At the GLLB-SC level, KTaO₃ (potassium tantalum oxide) (space group Pm-3m) (+3% axial strain in the [110] direction) shows a calculated energy gap of 4.27 eV. In the lab, unstrained KTaO3 (perovskite, Pm-3m) shows a band gap of 3.5 eV.
According to r2SCAN, BP (boron monophosphide) (space group P6₃/mmc) (remark: doubtful: so small a gap may close between the k-points) has a calculated energy gap of 0.04 eV. As measured, BP (phase not stated) has a band gap of 2.1 eV (indirect, approximate).
At the PBEsol level, V2O3 (space group R-3m) (+1.6% biaxial strain in the (0001) plane) shows a calculated energy gap of 0.00 eV. Measurements on unstrained V2O3 (C2/c) find a band gap of 0.6 eV (at an unstated temperature).
At the LDA level, copper aluminum gallium sulfide (Cu₂AlGaS₄) (space group I-4) shows a calculated energy gap of 0.93 eV.
According to GW (G₀W₀@PBEsol), tungsten molybdenum sulfide (W₂MoS₆) (space group P3m1) has a calculated energy gap of 1.46 eV.
According to r2SCAN+rVV10, Ge₃C (space group C2/m) (+1% biaxial strain parallel to (010)) has a calculated energy gap of 0.00 eV.
At the GW (G₀W₀@PBE) level, lithium beryllium antimonide (LiBeSb) (space group P6₃/mmc) shows a calculated energy gap of 1.47 eV.
According to HSE06@PBE, Ga₄TeSe₂S (space group Cm) (under biaxial strain of +2.4% in the (001) plane, other dimensions fixed) has a calculated energy gap of 1.08 eV.
At the HSE06@PBE level, magnesium zinc oxide (MgZn₃O₄) (space group I-42m) (+3% biaxial strain parallel to (100)) shows a calculated energy gap of 2.84 eV. In experiments on Mg0.25Zn0.75O (alloy, wurtzite, P63mc), the band gap is 3.8 eV (film, 300 K, optical absorption).
At the PBEsol level, ZrSi5N8 (space group Pm) (+1.5% biaxial strain in the (010) plane) shows a calculated energy gap of 2.22 eV.
At the PBE0@PBE level, lead gallium oxide (PbGa₂O₄) (space group Cc) (under biaxial strain of +1.5% in the (001) plane, other dimensions fixed) shows a calculated energy gap of 5.44 eV.
At the HSE06 level, B1 rubidium hydride (-1% biaxial strain parallel to (001)) shows a calculated energy gap of 3.91 eV. Experimentally, unstrained RbH (Fm-3m) has an optical gap of 4.91 eV (at an unstated temperature, by optical transmission).
According to HSE06@PBE, zirconium tin nitride (Zr₃Sn₃N₈) (space group R-3m) (constrained to the Zr₃Ge₃N₈ lattice) has a calculated energy gap of 3.13 eV.
At the PBEsol level, Al₂PAs (space group P-4m2) (constrained to the Ga₂PAs lattice) shows a calculated energy gap of 1.08 eV.
At the PBE+D3(BJ) level, lead vanadium oxide (PbVO₃) (space group P4mm) (NSP calculation) shows a calculated energy gap of 0.00 eV.
According to PBE0@PBE, strontium barium hafnium oxide (SrBaHf₂O₆) (space group P4/mmm) has a calculated energy gap of 6.10 eV.
According to PBE, scandium aluminum nitride (Sc₃Al₂N₅) (space group R-3m) (+0.75% axial strain in the [11-20] direction) has a calculated energy gap of 0.48 eV.
At the HSEsol level, cubic perovskite barium plumbate shows a calculated energy gap of 0.00 eV.
At the rev-vdW-DF2 level, SnSe (space group Cmcm) (on the lattice of PbSe) shows a calculated energy gap of 0.37 eV. When unstrained SnSe (B29, Pnma) is measured, the band gap is 0.88 eV.
According to HSE06, Mg₂SSe (space group Ima2) has a calculated energy gap of 3.67 eV.
At the PBEsol+D3(BJ) level, In₂GaN₂As (space group P3m1) shows a calculated energy gap of 0.00 eV.
According to optB88-vdW, niobium tungsten sulfide (NbWS₄) (space group Cm) (-4.5% [010] uniaxial strain, lateral dimensions fixed) has a calculated energy gap of 0.00 eV.
At the optB88-vdW level, Tl2GeCl3I3 (space group R3m) (+3% biaxial strain in the (0001) plane, other dimensions held) shows a calculated energy gap of 0.00 eV.
At the PBE level, PdCu₃InBi intermetallic (space group P-6m2) (4 GPa) shows a calculated energy gap of 0.00 eV.